Calculated properties

Ti2Ni2GeSi3 in Pm by DFT-LDA -> energy of formation -0.4 eV/atom
alpha-NiS in P6_3/mmc, on the lattice of NiAs by revPBE -> density of states within about 0.2 eV of the Fermi level 0.864 states/eV per atom, mean Fermi velocity 3.103 10⁵ m/s, largest spin moment on one atom 0.000 μB; vs measured: unstrained NiS (P63/mmc): ordered moment 1.66 μB (for Ni, 4.2 K, neutron powder diffraction)
WMoN2 in P-3m1, -0.5% biaxial strain in the (0001) plane by DFT (PBE) -> lattice constant a 2.845 Å, lattice constant c 5.764 Å, density 12.65 g/cm³, mean distance to the nearest neighbour 2.182 Å, shortest distance from N to its first shell of neighbours 2.180 Å, longest distance from N to its first shell of neighbours 2.190 Å
LiNaSO in P3m1 by DFT (PBE) -> calculated smallest direct gap 0.274 eV
Zn2Hg3S3Se2 in Cm by r2SCAN meta-GGA -> mean distance from the Hg site to its 4 nearest neighbours 2.607 Å
Mn3TeO6 in R3 by DFT (PBEsol) -> density of states at the Fermi level 0.060 states/eV per atom, spin polarisation near the Fermi level -66.75 %, largest spin moment on one atom 4.345 μB
Ga3PO7 in R3m, +3% biaxial strain in the (0001) plane by PET-OMAD-S (machine-learned potential) -> energy relative to the unstrained cell 14.00 meV/atom, mean in-plane stress, positive in tension 6.630 GPa
MgPbO3 in R3c, at 5 GPa by DFT (PBEsol) -> calculated smallest direct gap 1.150 eV
AlSr4SbO8 in C2/m by r2SCAN meta-GGA -> volume 14 Å³/atom
quartz (SiO2) in P3_221, -1.2% uniaxial strain along [0001] by SevenNet-0+D3(BJ) (machine-learned potential) -> energy relative to the unstrained cell 0.543 meV/atom, uniaxial stress, positive in tension -1.152 GPa
NiIrSi2 in Pmm2, +1% biaxial strain in the (001) plane by DFT (PBEsol) -> longest distance from Ni to its first shell of neighbours 2.935 Å, strain normal to the (001) plane -0.739 %
NaNdS2 in R-3m, +1% biaxial strain in the (0001) plane by PET-OMat-S+D3(BJ) (machine-learned potential) -> lowest optical phonon at the zone centre (negative if imaginary) 119.9 cm⁻¹
zinc blende HfC, +3% uniaxial strain along [001] by PET-OMat-S+D3(BJ) (machine-learned potential) -> energy relative to the unstrained cell 3.672 meV/atom, uniaxial stress, positive in tension 2.808 GPa
Al2TiHf3C2 in P3m1 by DFT (PBEsol) -> density of states within about 0.4 eV of the Fermi level 0.346 states/eV per atom
PtHfS4 in P2/m by HSE06@PBE -> calculated smallest direct gap 1.774 eV
Pt2GeSi in P2_1 by rev-vdW-DF2 -> density of states within about 0.2 eV of the Fermi level 0.231 states/eV per atom
B2 ZnY by DFT (PBE) -> bulk modulus 57 GPa; vs measured: bulk modulus 62 GPa
Ga2SeS, 2D sheet by DFT-LDA (remark: doubtful) -> electron affinity 4.0 eV
GaInS3 in R-3, -1.5% uniaxial strain along [0001] by HSE06@PBE -> calculated band gap 1.1 eV; vs measured: unstrained GaInS3 (P61): band gap 2.73 eV (imaging spectroscopic ellipsometry)
Cd2ZnTe3 in Cm, +1% uniaxial strain along [001] by BLYP+D3 -> hole mass (harmonic mean over directions) 0.138 m_e, energy relative to the unstrained cell 0.309 meV/atom, uniaxial stress, positive in tension 0.369 GPa
Na2S3 in Cmc21 by DFT (PBEsol) -> energy of formation -0.7 eV/atom; vs measured: Na2S3 (phase not stated): formation enthalpy -103.4 kcal/mol (298 K)
AlNaSSe in R3m, on the lattice of AgAlSSe by revPBE+D3(BJ) (remark: without LO-TO splitting) -> top optical phonon 612 cm-1
Ge2ZrTiO6 in P4/mmm by WC (remark: doubtful: it includes the strain energy of another functional's geometry) -> energy of formation -2.1 eV/atom
monoclinic NaOH in P2_1/m, +2.25% biaxial strain in the (010) plane by HSE06@PBE -> calculated band gap 4.7 eV